Computed values

crystal; space group; system; expt.; method; remark; result
L12 Ni3Ge; -; -; -; WC; -; "near-Fermi-level density of states (DOS, window half-width ≈ 0.2 eV) 0.586 states/eV per atom; ⟨v_F⟩ 1.458 10⁵ m/s"
PbSnO2; -; two-dimensional structure, +1.5% uniaxial strain along the shortest lattice vector; -; DFT (r2SCAN); doubtful; E_vac − E_CBM 3.11 eV
orthorhombic tridymite (SiO2); C2221; +1.5% biaxial strain in the (001) plane; -; DFT (PBEsol); -; "largest Si–ligand distance in the first coordination shell 1.621 Å; ε_zz (z normal to the (001) plane) 0.132 %"
trigonal HfSi2C3; P3m1; -; -; DFT (PBE); -; heat of formation 0.16 eV/atom
hexagonal InAlO3; P63/mmc; -; -; SevenNet-l3i5 (machine-learned potential); -; volume 11.3 Å³/atom
trigonal CdMgS2; P3m1; -; -; PET-MAD-S 1.6 (machine-learned potential); -; volume 24.0 Å³/atom
trigonal CoNiAl2; P3m1; -; -; MACE-MPA-0 (machine-learned potential); -; "G_H 57.87 GPa; polycrystalline Young's modulus (Hill) 153.1 GPa; elastic stiffness coefficient c11 208.0 GPa; elastic stiffness coefficient c12 105.0 GPa; elastic stiffness coefficient c13 96.47 GPa; elastic stiffness coefficient c33 293.1 GPa"
hexagonal WReS4; P-6m2; -; -; rev-vdW-DF2; -; heat of formation -0.67 eV/atom
c-HfO2; -; at 8 GPa; -; MACE-MPA-0 (machine-learned potential); -; enthalpy relative to the P42/nmc phase 11.70 meV atom⁻¹
FePdB; Ima2; on the lattice of FeCoB; -; DFT (PBEsol); -; "near-Fermi-level density of states (DOS, window half-width ≈ 0.2 eV) 0.715 states/eV per atom; spin polarization ratio near the Fermi energy -36.28 %; highest spin magnetic moment among all atomic sites 1.585 μB"
cubic perovskite RbPbI3; -; -; -; SevenNet-l3i5 (machine-learned potential); -; volume 51.4 Å³/atom
tetragonal YScAlN3; I4mm; -; -; DFT (LDA); -; heat of formation -1.83 eV/atom
Ge2BiSbTeSe4; Cm; -2.4% biaxial strain in the (100) plane; -; HSE06@PBE; -; calculated E_g (direct) 0.439 eV
rhombohedral CuGaC2O6; R-3; -; -; revPBE; doubtful: it includes the strain energy of another functional's geometry; heat of formation -1.19 eV/atom
LN-type ZnSnO3; -; uniaxially strained by +1% along [11-20]; unstrained ZnSnO3 (R3c): a = 5.262, c = 14.003 Å (powder); DFT (PBEsol); -; "lattice parameter along the a axis 5.286 Å; length of lattice vector c 13.98 Å; theoretical density 6.789 g cm⁻³; mean NN distance 2.011 Å; d_min(Sn–first shell) 2.050 Å; largest Sn–ligand distance in the first coordination shell 2.121 Å"
monoclinic Ta3VS10; Pm; -; -; DFT (PBEsol); -; electron effective mass m* 1.57 m_0